First-principles data

B1-molybdenum mononitride (Fm-3m, no. 225)
functional: r²SCAN
mean atomic volume: 10.1 Å3/atom
observed: MoN (P63mc): volume 10.01 Å³/atom (diffraction)

rhombohedral CaZrN₂ (R-3m, no. 166)
functional: PET-OMAD-S (machine-learned potential)
mean atomic volume: 13.0 Å3/atom